First-principles data

| Crystal | Symmetry | Case | Method | Remark | Result | experiment |
|---|---|---|---|---|---|---|
| alpha-PbO2-type germanium dioxide | Pbcn, orthorhombic | [010]–[100] shear strain: +1.5% | rigid-ion Morse (force field) | - | energy relative to the unstrained cell 0.793 meV/atom; shear stress 1.819 GPa | - |
| ilmenite-type zinc metatitanate | R-3, rhombohedral | - | r2SCAN meta-GGA | - | lowest optical phonon at the zone centre (negative if imaginary) 138.1 cm⁻¹ | - |
| KLaRbS4Y | P2/m, monoclinic | - | r²SCAN+rVV10 | - | energy of formation -2.2 eV/atom | - |
| TiN (titanium nitride) | P-6m2, hexagonal | - | HSE06 hybrid DFT | - | net moment 0.5 μB/atom | - |
| As2S2Se | R-3m | - | DFT-LDA | - | volume 20 Å³/atom | - |
| Cd2Hg3Te5 | R3m | - | MACE-MPA-0 (machine-learned potential) | without LO-TO splitting | top optical phonon 143 cm-1 | - |
| Au3GeSr2 | R-3m, rhombohedral | -1.5% biaxial strain parallel to (0001) | WC | - | density of states within about 0.2 eV of the Fermi level 0.431 states/eV per atom | - |
| Zr2RuSi2 | Immm | +1% uniaxial strain along [001] | r²SCAN+SOC | - | density of states within about 0.2 eV of the Fermi level 0.517 states/eV per atom; energy relative to the unstrained cell 1.487 meV/atom; uniaxial stress, positive in tension 2.819 GPa | - |
| B2 ruthenium aluminide | Pm-3m, cubic | - | DFT-LDA | - | elastic constant C44 141.6 GPa; Poisson's ratio (Hill average) 0.281; longitudinal speed of sound in a polycrystal 6.901 km/s; transverse speed of sound in a polycrystal 3.812 km/s; elastic Debye temperature 539.2 K | Poisson's ratio 0.28 (polycrystal, experimental column of Table 8) |
| RbTaO3 (rubidium tantalate) | Pm-3m, cubic | - | DFT (PBEsol) | - | computed band gap 2.0 eV | - |
| Lu2B2O4SeS | Cm | - | DFT (PBEsol) | - | mean electron mass 0.97 m_e | - |
| LiO | P-62m | +2% uniaxial strain along [1-100] | rSCAN | - | computed smallest direct gap 3.389 eV | unstrained LiO (P63/mmc): optical gap 3.0 eV (powder, 295 K, UV/Vis diffuse reflectance) |
| Sr2BN2I | R-3m | - | BEEF-vdW | - | mean electron mass 0.39 m_e | - |
| HfNiSi3Zr | Amm2, orthorhombic | using the ZrTiNiSi3 cell parameters | r2SCAN meta-GGA | - | density of states within about 0.2 eV of the Fermi level 0.547 states/eV per atom | - |
| Bi2LaLu5O6 | Cm, monoclinic | - | DFT (PBEsol) | - | density of states within about 0.4 eV of the Fermi level 0.239 states/eV per atom; highest zone-centre vibration of the computed cell 530.9 cm⁻¹ | - |
| TaTe4 (tantalum tetratelluride) | P4/mcc, tetragonal | ε_[001] = +1.6%, uniaxial | r2SCAN meta-GGA | - | lowest optical phonon at the zone centre (negative if imaginary) 30.64 cm⁻¹ | - |